Calculated properties

Compound, Space group, Case, Theory, Result, experiment
triclinic SrNi2AlO6, P-1, -, r2SCAN meta-GGA, calculated bandgap energy 0.58 eV, -
RbYbI3, Pnma, -, r2SCAN meta-GGA, formation energy from the elements -1.76 eV atom⁻¹, -
hexagonal SrICl, P-62m, -, r²SCAN+rVV10, atomic volume 30.4 Å³/atom, -
KCaBi, P4/nmm, temperature: 300, Boltzmann equation in PBEsol, average phonon thermal conductivity at room temperature from Boltzmann transport with the PBEsol functional 1.01 W m⁻¹ K⁻¹, -
orthorhombic CaPt(CN)2, Amm2, -, r2SCAN meta-GGA, calculated bandgap energy 0.54 eV, -
NaSbTeO6, P21, -, r2SCAN meta-GGA, formation energy from the elements -1.38 eV atom⁻¹, -
WRh3, P63/mmc, -, DFT (PBE), atomic volume 14.3 Å³/atom, volume = 14.00 Å³/atom (diffraction)
K3CuTe2O9, Cmcm, -, r2SCAN meta-GGA, maximum local magnetic moment 0.96 Bohr magnetons; magnetization 0.12 T; Fermi-level spin polarization magnitude 97 %; energy of the lowest non-ferromagnetic order relative to the ferromagnetic state 14 meV per magnetic atom, -
β-GaO(OH), -, -, r²SCAN+rVV10, formation energy from the elements -1.77 eV atom⁻¹, "GaO(OH) (Pnma): formation enthalpy = -705.1 kJ/mol (powder, from solubility measurements and heat-capacity entropy)"
orthorhombic Fe2MnGa, Cmcm, -, r2SCAN meta-GGA, net spin moment 2.05 μB per atom, -
tetragonal YbB2C2, P4/mbm, -, r2SCAN meta-GGA, bulk modulus K 163 GPa, -
tetragonal CuCl, I41/amd, -, r2SCAN meta-GGA, atomic volume 21.4 Å³/atom, CuCl (P63mc): volume = 21.25 Å³/atom (diffraction)